{"formula": "Al2AsSb", "sg": "P-4m2", "xc": "PET-OMAD-S+D3(BJ) (machine-learned potential)", "remark": "without LO-TO splitting", "top zone-centre optical mode [cm^-1]": 362}
{"formula": "Fe3CoPdNi", "sg": "Amm2", "xc": "PBEsol", "average DOS within approximately ±0.2 eV of the Fermi level [states/eV per atom]": 0.833, "spin polarization around the Fermi energy [%]": -62.76, "largest single-site spin moment (m_max) [μ_B]": 2.787}
{"formula": "Sc2GaN3", "sg": "Immm", "xc": "rVV10", "calculated energy band gap [eV]": 0.9}
{"formula": "Mg2CdCl6", "sg": "C2/m", "xc": "PBE+D3(BJ)", "calculated minimum vertical band gap [eV]": 4.173}
{"formula": "HfTiO4", "sg": "I-4m2", "case": "external pressure of 10 GPa", "xc": "PBE0", "calculated minimum vertical band gap [eV]": 5.002}
{"formula": "Rh", "sg": "Fm-3m", "xc": "GFN1-xTB (tight binding)", "isotropic shear modulus μ (Hill approximation) [GPa]": 86.39, "E_VRH [GPa]": 225.5, "elastic stiffness coefficient c11 [GPa]": 299.4, "elastic stiffness coefficient c12 [GPa]": 140.0, "elastic stiffness coefficient c44 [GPa]": 91.14, "experiment": "shear modulus = 147 GPa (fcc), Young's modulus = 379 GPa (fcc, 293 K), C11 = 412.6 GPa (single crystal, 300 K), C12 = 193.5 GPa (single crystal, 300 K), C44 = 184 GPa (fcc, 300 K)"}
{"formula": "Sc2Zr2Al3", "sg": "P6/mmm", "xc": "PBEsol", "cell volume per atom [A^3/atom]": 20}
{"formula": "TaMn3Zn4", "sg": "Cmmm", "case": "-0.75% biaxial strain in the (100) plane", "xc": "PBEsol", "calculated energy band gap [eV]": 0.0}
{"formula": "NaAg3H4", "sg": "Pmmm", "xc": "r2SCAN", "average DOS within approximately ±0.2 eV of the Fermi level [states/eV per atom]": 0.049}
{"formula": "Ca2YTaF12", "sg": "C222", "xc": "LDA", "cell volume per atom [A^3/atom]": 12}
{"formula": "CoRu3Si4", "sg": "Pm", "case": "uniaxial strain ε = +1.5% along [100]", "xc": "PBE", "cell length a [Å]": 5.771, "b-axis lattice constant [Å]": 2.943, "cell parameter along the c axis [Å]": 6.259, "volumetric mass density [g/cc]": 7.412, "⟨dNN⟩ [Å]": 2.407, "shortest Co–neighbor distance in the first coordination shell [Å]": 2.356}
{"formula": "CrFeAs2", "sg": "P-3m1", "xc": "MACE-MPA-0 (machine-learned potential)", "remark": "doubtful: it relaxed to a cell whose proportions differ from the given one's by over 8%", "K0 [GPa]": 89}
{"formula": "WRe2", "sg": "P-3m1", "xc": "r2SCAN", "average DOS within approximately ±0.2 eV of the Fermi level [states/eV per atom]": 0.810}
{"formula": "GaBPSb", "sg": "P3m1", "xc": "PET-MAD-S 1.6 (machine-learned potential)", "remark": "without LO-TO splitting", "top zone-centre optical mode [cm^-1]": 674}
{"formula": "W2Rh3Co3", "sg": "Amm2", "case": "uniaxial strain ε = +1% along [001]", "xc": "PBEsol", "longest Co–X distance (X = first-shell neighbor) [Å]": 2.761, "average strain perpendicular to the loading direction [%]": -0.268}
{"formula": "NiCu2Al", "sg": "F-43m", "xc": "PBE", "average DOS within approximately ±0.2 eV of the Fermi level [states/eV per atom]": 0.399, "mean Fermi speed [10⁵ m/s]": 8.103}
{"formula": "CdZn2O3", "sg": "Cm", "xc": "HSE06@PBE", "calculated energy band gap [eV]": 1.8}
{"formula": "Hf2CrN3", "sg": "C2/m", "case": "ordered variant in C2/m", "xc": "PBE", "average DOS within approximately ±0.4 eV of the Fermi level [states/eV per atom]": 0.354, "spin polarization around the Fermi energy [%]": -34.81, "largest single-site spin moment (m_max) [μ_B]": 1.439}
{"formula": "YSeH", "sg": "P-6m2", "xc": "revPBE", "electron effective mass m* [m_e]": 0.27}
{"formula": "InGa2AlO6", "sg": "R3", "case": "R3 order with 50% unlike pairs", "xc": "GLLB-SC", "calculated energy band gap [eV]": 4.4}
{"formula": "murdochite-type Ni6MnO8", "xc": "LDA", "remark": "not the ground state", "average DOS within approximately ±0.4 eV of the Fermi level [states/eV per atom]": 1.210, "largest single-site spin moment (m_max) [μ_B]": 0.003}
{"formula": "Au3Cu3Sn5In", "sg": "P3m1", "xc": "MACE-MPA-0 (machine-learned potential)", "min. optical phonon freq. at Γ (imag. as negative) [cm^-1]": 28.70}
{"formula": "PbTi2HfO6", "sg": "P4/mmm", "xc": "SevenNet-0 (machine-learned potential)", "cell volume per atom [A^3/atom]": 12}
{"formula": "GeBi2I2", "sg": "R-3m", "case": "+2.4% biaxial strain in the (0001) plane", "xc": "LDA", "remark": "doubtful", "average DOS within approximately ±0.2 eV of the Fermi level [states/eV per atom]": 0.047}